r2SCAN+rVV10 predicts that NaZn(OH)3·3H2O (space group P-1) has a mean atomic volume of 8.3 A^3/atom.

r²SCAN gives Ti8CN7 (space group Fm-3m) a mean atomic volume of 9.6 A^3/atom.

r²SCAN gives Mg6InAl (space group P4/mmm) a mean atomic volume of 21.4 A^3/atom.

r²SCAN gives Nb6RuIr5 (space group C2/m) a mean atomic volume of 15.8 A^3/atom.

r2SCAN+rVV10 gives Cs3LaPu2Se6 (space group C2/m) a mean atomic volume of 34.4 A^3/atom.

r²SCAN predicts that Ta3W (space group R-3m) has a mean atomic volume of 17.4 A^3/atom.

r²SCAN predicts that La3CoCu2 (space group Pnma) has a mean atomic volume of 24.4 A^3/atom.

r²SCAN gives Na5NbO5 (space group C2/c) a mean atomic volume of 13.9 A^3/atom. In the lab, it shows a volume of 13.87 Å³/atom (diffraction).

r²SCAN predicts that Sr6Pt2In (space group Immm) has a mean atomic volume of 34.6 A^3/atom.

r²SCAN gives Ta2NbB4 (space group Immm) a mean atomic volume of 10.4 A^3/atom.

r²SCAN gives TiIrPtZn (space group F-43m) a mean atomic volume of 14.5 A^3/atom.

r2SCAN+rVV10 gives KSr3Br7 (space group Cmcm) a mean atomic volume of 36.1 A^3/atom.

r2SCAN+U predicts that FeCl2F (space group Pnna) has a mean atomic volume of 19.5 A^3/atom.

r2SCAN+U predicts that Fe11InO16 (space group Cmcm) has a mean atomic volume of 11.0 A^3/atom.

r²SCAN gives La2RhPd3Sn2 (space group P3m1) a mean atomic volume of 21.9 A^3/atom.

r²SCAN predicts that Fr2ThO3 (space group C2/m) has a mean atomic volume of 23.4 A^3/atom.

r2SCAN+rVV10 predicts that Tl2AcScTe4 (space group P2/m) has a mean atomic volume of 35.5 A^3/atom.

r²SCAN predicts that Fe2Pd3Pt (space group Cmcm) has a mean atomic volume of 14.3 A^3/atom.

r²SCAN gives K4CuZn3F12 (space group Im-3m) a mean atomic volume of 13.2 A^3/atom.

r2SCAN+rVV10 gives C4H10CuIN2 (space group C2/m) a mean atomic volume of 9.7 A^3/atom. In the lab, it shows a volume of 10.12 Å³/atom (150 K, diffraction).

r2SCAN+rVV10 predicts that Sr3Pr2UP6 (space group C2/m) has a mean atomic volume of 26.6 A^3/atom.

r²SCAN predicts that Mg2PdAu8 (space group C2/m) has a mean atomic volume of 17.1 A^3/atom.

r²SCAN predicts that CrZn2Al (space group P4/mmm) has a mean atomic volume of 14.2 A^3/atom.

r²SCAN gives AgBS2 (space group P21) a mean atomic volume of 19.1 A^3/atom.